First-principles data

Compound, Symmetry, System, Functional, Remark, Result, experimental value
tetragonal Ge1 O6 Pb1 Ti2, "I4mm, No. 107", -, DFT-PBE, -, V/N 14.0 Å^3/atom, -
Al3P2Sb, Imm2, -, HSE06@PBE, -, calculated band gap E_g 1.28 eV, -
monoclinic In1 N6 Sc5, "C2/m, No. 12", -, RPBE, -, direction-averaged hole mass m_h (harmonic mean) 0.478 m_0, -
brucite-type H2ZnO2, -, "2D sheet, 1 layer", r²SCAN+D3(BJ)-ATM, -, EA 1.10 eV, -
cubic Sb1 Sn1 Ta6, "Pm-3, No. 200", -, DFT-PBE, doubtful, "near-Fermi-level density of states (DOS, window half-width ≈ 0.4 eV) 0.688 states/eV per atom", -
alpha-LiAlO2, R-3m, -, HSE06@PBE, -, calculated band gap E_g 8.32 eV, -
monoclinic S1 Sb4 Se1 Te4, "Pm, No. 6", "2D sheet, 2 layers", r²SCAN+rVV10, -, cleavage energy E_cl 0.29 J/m², -
Zn3SO2, Cmc21, "(110) surface, 10.2 Å film", DFT-PBEsol, -, γ_surf 0.67 J/m², -
α-SnSe, -, "2D sheet, 1 layer", LAK, -, EA 2.96 eV, "SnSe (orthorhombic (GeS-type, Pnma)): electron affinity 4.03 eV ((100) face, photoemission plus optical absorption)"
2H ε-GaSe, -, "2D sheet, 1 layer", DFT (LDA), -, cleavage energy E_cl 0.15 J/m², -
quartz (SiO2), "P3221, No. 154", "(0001) surface, 9.1 Å film", DFT (LDA), -, ionization potential 8.63 eV, SiO2 (amorphous): ionisation energy 9.4 eV
(001)-oriented B20 NiSi surface, -, 6.7 Å film, DFT (LDA), -, "near-Fermi-level density of states (DOS, window half-width ≈ 0.2 eV) 0.361 states/eV per atom", -
MgZn3O4, R3m, "(11-20) surface, 4.8 Å film", DFT-PBE, doubtful: it includes the strain energy of another functional's geometry, γ_surf 1.06 J/m², -
(100)-oriented orthorhombic Ge2 Hf1 Pt1 surface, "Pmn21, No. 31", 5.8 Å film, DFT-PBE, -, average nearest-neighbour interatomic distance 2.627 angstrom; vertical distance between the film's topmost and bottommost nuclei 4.512 angstrom; minimum atomic pair distance r_min 2.436 angstrom, -
monoclinic C1 Ge2 Si3, "Cm, No. 8", "neutral Ge antisite on the C site, 30-atom cell", DFT (LDA), -, "near-Fermi-level density of states (DOS, window half-width ≈ 0.4 eV) 0.072 states/eV per atom", -
ZrTi2N3, I4/mmm, "neutral Ti-on-Zr antisite, 30-atom cell", DFT-r2SCAN, -, average outward relaxation of the first-neighbor shell around the defect -0.056 angstrom; maximum displacement of a host atom from its unrelaxed position 0.061 angstrom, -